Calculations on Ti3MoW2Se12 [P-62m] with GFN1-xTB (tight binding) yield a volume of 19 Å3/atom.
Calculations on BaSrTi2O6 [R3m] with RPBE yield a volume of 13 Å3/atom.
With DFT-PBEsol, we obtain for In2AlBP4 [Cm] a volume of 20 Å3/atom.
With DFT-PBE, we obtain for chalcopyrite magnesium silicon nitride a volume of 11 Å3/atom.
With EAM (force field), we obtain for CoPt3Ni2 [P4/mmm] a volume of 13 Å3/atom.
With MEAM (force field), we obtain for bcc nickel a volume of 11 Å3/atom. Measurements on Ni (Fm-3m) find a volume of 10.94 Å³/atom (293 K, diffraction).
With DFT-PBE, we obtain for In2NAs [Pmn21] a volume of 22 Å3/atom.
With PBE+D3(BJ), we obtain for SnGeBi4Te8 [Cm] a volume of 32 Å3/atom.
Calculations on Ba2Sc4HfZrO12 [Pm] with DFT-PBEsol yield a volume of 13 Å3/atom.
With DFT-r2SCAN, we obtain for D022 VAl3 [I4/mmm] a volume of 14 Å3/atom.
With PET-MAD-S 1.6+D3(BJ) (machine-learned potential), we obtain for Cd3Br5Cl [Cm] a volume of 28 Å3/atom.
Calculations on ZnCuSn6O8 [I4mm] with rev-vdW-DF2 yield a volume of 17 Å3/atom.
Calculations on Sr4BiSb [I4mm] with DFT-PBEsol yield a volume of 37 Å3/atom.
With PBE+D3(BJ), we obtain for BaSrCa4F12 [C2/m] a volume of 15 Å3/atom.
With SevenNet-0 (machine-learned potential), we obtain for Bi2Sb2Se3Te3 [Pm] a volume of 33 Å3/atom.
With PBE+rVV10L, we obtain for zinc-blende aluminum phosphide a volume of 21 Å3/atom.